Computed values

Task: estimate the r²SCAN+D3(BJ) result for AlGaTe2 in Cm.
Answer: average bond length from Ga to its 4 closest atoms 2.634 angstrom and average bond length from Al to its 4 closest atoms 2.605 angstrom

Q: What does DFT-LDA give for Fe substituting for Al in chalcopyrite AgAlS2 in I-42d (25% Fe)?
A: The total magnetization of the cell is 4.978 μB and the largest single-site spin moment (m_max) is 3.346 μB.

Task: estimate the HSE06 hybrid DFT result for MgMoO4 (magnesium molybdate) in P4/nbm.
Answer: theoretical band gap 3.59 eV
In experiments on MgMoO4 (C2/m), the band gap is 4.97 eV (single crystal, optical absorption edge).

Task: estimate the HLE16 result for a (10-10)-oriented Cs4BeP2 surface in R-3m (film thickness 8.6 Å).
Answer: IP 1.58 eV

Q: What does r2SCAN meta-GGA give for a neutral Zr-on-Nb antisite (site 2 of 2) in ZrNb4CrC6 in P2/m (vs. pure elements, 24 atoms/cell) (remark: not the ground state; doubtful)?
A: The energy of formation is -0.47 eV.

Q: What does DFT (PBEsol) give for a (1 0 0)-oriented HfNb4N5 surface in I4/m (film thickness 14.1 Å)?
A: The E_surf is 1.95 J m⁻².

Q: What does HSE06 hybrid DFT give for Na3CoO2 in P42/mnm?
A: The mean atomic volume is 16.9 Å³ per atom.

Task: estimate the DFT (PBEsol) result for substitutional Mn on the Cr site in C15 TiCr2 (on 1 of 16 sublattice sites).
Answer: ΔE_sub -0.46 eV

Task: estimate the DFT (PBEsol) result for RbPdF6 in R-3m.
Answer: B0 16 GPa

Task: estimate the PBEsol+D3(BJ) result for substitutional P on the C site in BaCF in C2/m (on 1 of 8 sublattice sites).
Answer: total magnetization of the cell 1 μB and largest single-site spin moment (m_max) 0.319 μB

Q: What does PET-OMat-S (machine-learned potential) give for W6Ag in C2/m?
A: The mean atomic volume is 16.3 Å³ per atom.

Task: estimate the DFT (PBEsol) result for a neutral missing Co atom (next to 8 Al, 4 Co and 2 Ru) in TaRu3Co2Al4 in Amm2 (vs. pure elements, 40 atoms/cell).
Answer: energy of formation 1.36 eV

Task: estimate the PET-OMat-S (machine-learned potential) result for double perovskite Sc2MnNiO6 (remark: not the ground state).
Answer: mean atomic volume 10.2 Å³ per atom

Q: What does PBEsol+DMFT give for Au substituting for Ni (site 2 of 3) in CoNi3Cu2Al6 in P4mm (16.7% Au)?
A: The maximum long-time d-shell magnetic moment in the paramagnetic phase is 0.265 μB and the max. instantaneous d moment is 1.320 μB.

Q: What does OFR2 give for Ba2Mg2Au2SiGe3 in C2 (remark: doubtful: it includes the strain energy of another functional's geometry)?
A: The formation enthalpy is -0.55 eV/atom.

Q: What does PET-OMAD-S (machine-learned potential) give for substitutional Zn on the In site in Ca3Pt8In in R3m (on 1 of 4 sublattice sites)?
A: The ΔE_sub is 0.66 eV.

Q: What does HSE06 hybrid DFT give for a (1 0 0)-oriented surface of BaZnO2 (barium zincate) in Pna21 (film thickness 12.6 Å)?
A: The theoretical minimum vertical band gap is 2.957 eV.

Task: estimate the LDA+U result for substitutional N on the O site in PuOF (plutonium oxyfluoride) in P4/nmm (on 1 of 8 sublattice sites) (remark: doubtful).
Answer: D(E) averaged from about 0.4 eV below to about 0.4 eV above EF 0.233 states/eV per atom and spin polarization near EF 100 %

Task: estimate the SevenNet-l3i5 (machine-learned potential) result for a (0 0 1)-oriented surface of Ca2SiO4 (dicalcium silicate) in C2/c (film thickness 11.9 Å).
Answer: E_surf 0.66 J m⁻²

Q: What does r2SCAN meta-GGA give for a neutral Ti vacancy in Sc4TiN5 in I4/mmm (50-atom cell, from the pure elements)?
A: The energy of formation is 4.44 eV.

Q: What does r2SCAN meta-GGA give for substitutional Ta on the W site (next to 6 Se) in a sheet of ordered W0.4Mo0.6S0.4Se1.6 (with 25% tantalum)?
A: The theoretical width of the largest electronic gap close to EF is 1.463 eV and the theoretical E_LUMO − E_HOMO is 0.000 eV.

Task: estimate the DFT (PBEsol) result for substitutional Zn on the B site in LiBC4N4 (lithium tetracyanoborate) in P-43m (on 1 of 4 sublattice sites).
Answer: ΔE_sub 4.77 eV

Task: estimate the r2SCAN meta-GGA result for a neutral Al vacancy (site 2 of 3) in In3Al3N5P in Cm (36-atom cell).
Answer: theoretical width of the largest electronic gap close to EF 1.114 eV and theoretical E_LUMO − E_HOMO 0.000 eV

Task: estimate the r²SCAN+SOC result for BaRh2In5 in Immm.
Answer: D(E) averaged from about 0.2 eV below to about 0.2 eV above EF 0.488 states/eV per atom

Task: estimate the HISS result for LuPd3Au in Cm.
Answer: D(E) averaged from about 0.4 eV below to about 0.4 eV above EF 0.348 states/eV per atom

Task: estimate the DFT-LDA result for a (0 1 0)-oriented Ti13Ni2 surface in P-1 (film thickness 12.8 Å) (remark: doubtful: it includes the strain energy of another functional's geometry).
Answer: E_surf 2.40 J m⁻²

Q: What does r2SCAN meta-GGA give for the (010) surface of Ca3Mg2In2 in Immm (10.0 Å film)?
A: The work function Φ is 3.53 eV.

Q: What does HSE06 hybrid DFT give for a (10-10)-oriented hcp barium surface in P63/mmc (film thickness 7.5 Å)?
A: The D(E) averaged from about 0.2 eV below to about 0.2 eV above EF is 1.889 states/eV per atom.

Task: estimate the rMS-RPBEl result for L12 TiIr3 in Pm-3m.
Answer: D(E) averaged from about 0.4 eV below to about 0.4 eV above EF 0.700 states/eV per atom

Task: estimate the r²SCAN+rVV10 result for substitutional Fe on the Mo site in NbMoCo6 in Pmm2 (on 1 of 4 sublattice sites) (remark: doubtful: it includes the strain energy of another functional's geometry).
Answer: ΔE_sub 0.04 eV

Q: What does DFT-LDA give for a (1 0 0)-oriented PtAu3 surface in I4/mmm (film thickness 8.2 Å) (remark: doubtful: it includes the strain energy of another functional's geometry)?
A: The E_surf is 1.86 J m⁻².

Q: What does r²SCAN+SOC give for Cu5GaAl2 in I4/mmm?
A: The D(E) averaged from about 0.2 eV below to about 0.2 eV above EF is 0.206 states/eV per atom.